Calculated properties

Q: What does HSE06 give for BeH2(110) surface in I-42d (5.6-Å-thick slab)?
A: The theoretical smallest direct gap is 5.719 eV.

Q: What does HSE12 give for a neutral native Sn interstitial in Sn5In3 in Pmmm (32-atom host supercell)?
A: The density of states within about 0.4 eV of the Fermi level is 0.433 states/eV per atom.

Q: What does SevenNet-0 (machine-learned potential) give for Al5Pd4Mn in P4/mmm?
A: The elastic constant C44 is 54.54 GPa, the Poisson's ratio (Hill average) is 0.394, the longitudinal speed of sound in a polycrystal is 4.976 km/s, the transverse speed of sound in a polycrystal is 2.083 km/s and the elastic Debye temperature is 288.9 K.

Q: What does PBEsol give for a Co-for-Sc substitution in B1 ScSe (substitution level 1/16) (remark: doubtful)?
A: The substitution energy is 1.64 eV.

Task: estimate the TASK result for an atomically thin sheet of ZrSSe in Pmn21 (5 monolayers) (remark: doubtful).
Answer: electron affinity 4.86 eV

Q: What does HSE06+D3 give for AlSF in P3m1?
A: The volume is 19.3 Å³/atom.

Task: estimate the HSE06 result for Ag4Au3(001) surface in C2/m (12.5-Å-thick slab) (remark: doubtful: it includes the strain energy of another functional's geometry).
Answer: surface energy 0.78 J/m2

Q: What does TASK give for Al3Ga2P3Sb2(100) surface in Imm2 (8.1-Å-thick slab)?
A: The electron affinity is 3.68 eV.

Task: estimate the MACE-MPA-0 (machine-learned potential) result for Sc2MgO(11-20) surface in R3m (8.0-Å-thick slab).
Answer: surface energy 1.11 J/m2

Q: What does LDA give for an atomically thin sheet of InBi3Sb2Te9 in Cm (1-layer)?
A: The hole mass (harmonic mean over directions) is 0.493 m_e.

Q: What does v2-sregTM give for Pt9Hf2Sb in P4/mmm?
A: The density of states within about 0.4 eV of the Fermi level is 0.389 states/eV per atom.

Q: What does SOGGA give for a neutral Sn vacancy in a sheet of NbSn2S6 (36-atom cell)?
A: The work function is 6.40 eV.

Task: estimate the HSE06 result for a Ti-for-Sn substitution in alpha-PbO2-type SnO2 in Pbcn (substitution level 1/8).
Answer: theoretical widest gap near the Fermi level 3.745 eV and theoretical gap between filled and empty levels 3.745 eV
In the lab, SnO2 (Pbcn) shows a band gap of 3.74 eV (film, optical transmission).

Q: What does LDA give for VTiSi4(001) surface in C2/m (7.1-Å-thick slab)?
A: The density of states within about 0.2 eV of the Fermi level is 0.390 states/eV per atom.

Task: estimate the HSE06 result for a Cr-for-Zn substitution in stannite ZnCu2GeS4 (substitution level 1/5).
Answer: theoretical widest gap near the Fermi level 1.551 eV, theoretical gap between filled and empty levels 1.551 eV, net spin moment of the cell 4 μB and largest spin moment on one atom 3.488 μB
Measurements on undoped ZnCu2GeS4 (stannite, I-42m) find a band gap of 2.25 eV (300 K, direct).

Q: What does r2SCAN give for SnHgCa2(110) surface in Fm-3m (10.7-Å-thick slab)?
A: The surface energy is 0.66 J/m2.

Q: What does r2SCAN give for Ru2YBP in Cmcm?
A: The volume is 15.0 Å³/atom.

Task: estimate the PBEsol result for AlCu2BSe4 in I-4.
Answer: volume 18.8 Å³/atom

Q: What does r2SCAN+rVV10 give for a sheet of HfVS2TeSe?
A: The density of states within about 0.4 eV of the Fermi level is 0.387 states/eV per atom, the spin polarisation near the Fermi level is 70.61 % and the largest spin moment on one atom is 1.480 μB.

Q: What does r2SCAN give for a neutral Sb vacancy defect (next to 1 Ga and 3 In) in GaIn5Sb6 in P2 (24-atom supercell, elemental reference states)?
A: The defect formation energy is 2.52 eV.

Q: What does PBEsol give for Cu2Nb(10-10) surface in P63/mmc (4.2-Å-thick slab)?
A: The surface energy is 2.07 J/m2.

Q: What does vdW-DF2 give for Cu3AgTi2(11-20) surface in P3m1 (4.0-Å-thick slab)?
A: The density of states within about 0.2 eV of the Fermi level is 0.972 states/eV per atom.

Q: What does r2SCAN give for CsCl-type TcV(110) surface (4.2-Å-thick slab)?
A: The density of states within about 0.2 eV of the Fermi level is 1.000 states/eV per atom.

Task: estimate the r2SCAN result for a neutral Ir vacancy defect in AlIr2TaSr in I-4m2 (25-atom host supercell).
Answer: mean outward shift of the defect site's first shell of neighbours 0.133 Å and largest shift of a host atom 0.238 Å

Task: estimate the HSE06+D3(BJ) result for Pt3TeS2Se3 in P3m1 (remark: doubtful).
Answer: density of states within about 0.4 eV of the Fermi level 0.110 states/eV per atom

Task: estimate the LDA result for Cu2PSe4(101) surface in I-42m (9.7-Å-thick slab).
Answer: work function 5.38 eV

Q: What does r2SCAN+D3(BJ) give for Zn9Sc2Ca(100) surface in C2/m (8.5-Å-thick slab)?
A: The density of states within about 0.2 eV of the Fermi level is 0.620 states/eV per atom.

Task: estimate the PBEsol+D3(BJ) result for a neutral Be vacancy defect in BeO in Pm-3n (48-atom host supercell).
Answer: net spin moment of the cell 2 μB and largest spin moment on one atom 0.350 μB

Q: What does PET-OMat-S (machine-learned potential) give for Y3C(010) surface in Immm (9.9-Å-thick slab)?
A: The surface energy is 0.61 J/m2.

Task: estimate the r2SCAN result for a neutral native As interstitial in Ga3In2As4Sb in I-4m2 (30-atom host supercell).
Answer: largest shift of a host atom 0.174 Å

Task: estimate the PET-OMAD-S (machine-learned potential) result for BiY4Mg3(11-20) surface in R-3m (5.3-Å-thick slab).
Answer: surface energy 0.86 J/m2

Q: What does r2SCAN give for a Ni-for-Co substitution in Al3CoSc2 in P63/mmc (Ni doping level: 16.7%)?
A: The lattice constant a is 5.266 Å, the lattice constant c is 8.233 Å, the mean distance from the doped site to its 6 nearest neighbours is 2.556 Å and the change in volume per atom is 0.159 %.